First-principles data

Task: estimate the GGA-PBEsol result for YbBiO4 [I41/amd] (on the lattice of YbVO4) (remark: 4f levels left out).
Answer: theoretical Eg 0.93 eV

Q: What does r²SCAN give for a sheet of WMoS4?
A: The theoretical Eg is 1.78 eV.

Task: estimate the rev-vdW-DF2 result for SnTiSSe3 [Pm, No. 6].
Answer: V/N 24.3 Å³/atom

Q: What does DFT-LDA give for C18H16O4S2 [P21/c] (at 4 GPa)?
A: The directional harmonic mean hole mass ⟨1/mh*⟩⁻¹ is 1.478 m_0.

Task: estimate the HSE result for Hf2SeS [P-3m1, No. 164] (on the lattice of Ti2SeS).
Answer: density of electronic states g(E) within roughly 0.4 eV on either side of the Fermi level 0.308 states/eV per atom

Task: estimate the spline MEAM (force field) result for molybdenum (-2.25% biaxial strain in the (111) plane).
Answer: E(ε) − E(0) 19.42 meV per atom and average of the two in-plane principal stresses (tension taken as positive) -8.898 GPa

Q: What does HISS give for Ba2PdNiSb2 [P-6m2, No. 187] (+2.4% biaxial strain in the (0001) plane, other dimensions held) (remark: doubtful: the cells may be in different spin or electronic states, so their differences needn't come from the stated change)?
A: The density of electronic states g(E) within roughly 0.2 eV on either side of the Fermi level is 0.339 states/eV per atom, the DOS spin polarization near EF is -52.29 %, the largest atomic spin magnetic moment is 0.979 Bohr magnetons, the E(ε) − E(0) is -2.018 meV per atom and the average of the two in-plane principal stresses (tension taken as positive) is 2.005 GPa.

Task: estimate the HSE result for MgB4 [Pnma] (+1.2% biaxial strain in the (100) plane).
Answer: electron effective mass m* 0.44 m_0

Q: What does GGA-PBEsol give for rocksaline MgWN2 (+1% biaxial strain in the (0001) plane)?
A: The V/N is 9.8 Å³/atom.

Q: What does rev-vdW-DF2 give for Sn2PtS6 [P-3m1, No. 164]?
A: The electron effective mass m* is 0.42 m_0.

Q: What does PBEsol+DMFT give for Co2Cu4Al [C2/m] (-3% biaxial strain in the (001) plane, other dimensions held)?
A: The largest persistent d-electron local moment in the paramagnet is 0.354 Bohr magnetons, the instantaneous d-shell moment (maximum over sites) is 1.428 Bohr magnetons and the QP mass enhancement is 1.502.

Q: What does sX-LDA give for CsLiO2 [C2/c, No. 15]?
A: The theoretical minimum direct band gap is 4.138 eV.

Q: What does r²SCAN give for KLiMg3O4 [Cm]?
A: The E_f is -2.52 eV per atom.

Q: What does r2SCAN-L give for ZrSn2O6 [P-31m, No. 162]?
A: The V/N is 12.3 Å³/atom.

Q: What does SCAN give for YGe [P63/mmc, No. 194] (started as wurtzite)?
A: The density of electronic states g(E) within roughly 0.2 eV on either side of the Fermi level is 1.163 states/eV per atom and the mean Fermi velocity ⟨vF⟩ is 2.915 10⁵ m/s.

Task: estimate the PET-OMat-S (machine-learned potential) result for Ni2Pd4Cu3Sn3 [P3m1].
Answer: E_f -0.23 eV per atom

Q: What does PET-OMAD-S+D3(BJ) (machine-learned potential) give for diarsenic triselenide [C2/m, No. 12] (-2% uniaxial strain along [010])?
A: The E(ε) − E(0) is 1.565 meV per atom and the uniaxial stress (tension positive) is -1.148 GPa.

Q: What does HSE give for AlGa2N2P [P3m1, No. 156]?
A: The theoretical Eg is 0.00 eV.

Q: What does rVV10 give for HfVSe3Te [P3m1, No. 156]?
A: The ρ_calc is 6.591 g/cm3, the average nearest-neighbour interatomic distance is 2.653 Å, the unit-cell edge length a is 3.708 Å, the cell length c is 12.57 Å and the mean bond length between the V site and its 6 nearest neighbours is 2.660 Å.

Q: What does MACE-MPA-0 (machine-learned potential) give for BeAg2PbSe4 [I-4]?
A: The E_f is -0.30 eV per atom.

Task: estimate the r2SCAN+SOC result for Hf2MoC2N [Imm2, No. 44].
Answer: density of electronic states g(E) within roughly 0.2 eV on either side of the Fermi level 0.352 states/eV per atom

Q: What does r2SCAN+SOC give for Mg2Y6N [Fm-3m, No. 225]?
A: The V/N is 26.9 Å³/atom.

Task: estimate the GGA-PBEsol result for Bi2OS2 [P21/c, No. 14].
Answer: theoretical minimum direct band gap 1.459 eV
Measurements on Bi2OS2 (P4/nmm) find an optical gap of 0.99 eV (from a Tauc plot that assumes a direct transition, at an unstated temperature, by diffuse reflectance, on a powder).

Q: What does r²SCAN give for Rb2TaNbO6 [Imm2, No. 44]?
A: The V/N is 13.5 Å³/atom.

Task: estimate the evGW0@r2SCAN result for Pb3ZnTaNbO9 [P3m1, No. 156].
Answer: theoretical Eg 4.06 eV

Q: What does r²SCAN give for Mn2CrSnS6 [R3, No. 146] (remark: doubtful: the average over energy may be far from the value at the Fermi level itself, and can even change the other way)?
A: The density of electronic states g(E) within roughly 0.2 eV on either side of the Fermi level is 0.300 states/eV per atom and the DOS spin polarization near EF is 65.31 %.

Task: estimate the GGA-PBEsol result for HgGeBi2 [I-42d, No. 122] (-0.8% uniaxial strain along [110]).
Answer: density of electronic states g(E) within roughly 0.2 eV on either side of the Fermi level 0.187 states/eV per atom, E(ε) − E(0) 0.322 meV per atom and uniaxial stress (tension positive) -0.315 GPa

Q: What does GGA-PBEsol give for Mn2NiIn3 [P4/mmm, No. 123]?
A: The V/N is 16.0 Å³/atom.

Task: estimate the HSE result for TiSnPt2S8 [C2/m, No. 12].
Answer: theoretical Eg 1.20 eV

Task: estimate the MS1 result for Cu5SnSi [P4/mmm, No. 123] (-3% uniaxial strain along [110]).
Answer: density of electronic states g(E) within roughly 0.2 eV on either side of the Fermi level 0.277 states/eV per atom

Q: What does r²SCAN give for ZrTl2Ga [I4/mmm, No. 139]?
A: The ρ_calc is 10.80 g/cm3, the average nearest-neighbour interatomic distance is 2.953 Å, the unit-cell edge length a is 4.176 Å, the cell length c is 10.04 Å and the mean bond length between the Tl site and its 12 nearest neighbours is 3.161 Å.

Task: estimate the HSE result for CaRh2Sn7 [I4/mmm, No. 139].
Answer: E_f -0.43 eV per atom